First-principles data

DFT-PBEsol predicts that rhombohedral Zr₂ZnN [R3̄m] has an enthalpy of formation of -1.1 eV per atom.
TM gives α-Sr₂VO₄ a cell volume per atom of 13 A^3/atom. When it is measured, the volume is 13.22 Å³/atom (diffraction).
HISS+SOC predicts that BaSrH3Cl [C2/m] has a computed band gap of 3.3 eV.
DFT (LDA) predicts that orthorhombic HfMoVN₃ [Imm2] has a DOS within ~0.2 eV of E_F of 0.566 states/eV per atom.